According to GGA-PBE, rutile niobium dioxide has a volume of 12.0 Å³ per atom. As measured, NbO2 (I41/a) has a volume of 11.72 Å³/atom (diffraction). According to GGA-PBE, HfTiW2Si4 in Pmm2, #25 has a volume of 15.7 Å³ per atom. At the GGA-PBEsol level, CaZrPd2Pb in Cmmm (at 2 GPa) shows a volume of 20.2 Å³ per atom. According to PET-OMat-S (machine-learned potential), Pt2Ni2GeSi3 in Pm, #6 has a volume of 14.1 Å³ per atom.